HSE06 run on ThGeO4 (I41/a) finished: calculated least direct gap = 6.13 eV, density = 8.05 g/cm³, energy above competing phases = 18 meV/atom; vs observed: density 8.05 g/cm³ (scheelite (α), X-ray density)
r2SCAN run on tetragonal LaAlO3 (lanthanum aluminum oxide) (I4/mcm) finished: volume = 10.9 Å³ per atom; vs observed: LaAlO3 (Pm-3m): volume 11.08 Å³/atom (diffraction)
r2SCAN run on cubic Ca3AsCl3 (Pm-3m) finished: bulk modulus = 41 GPa
HSEsol run on BaCu2In2Se5 (P2221) finished: calculated band gap = 1.25 eV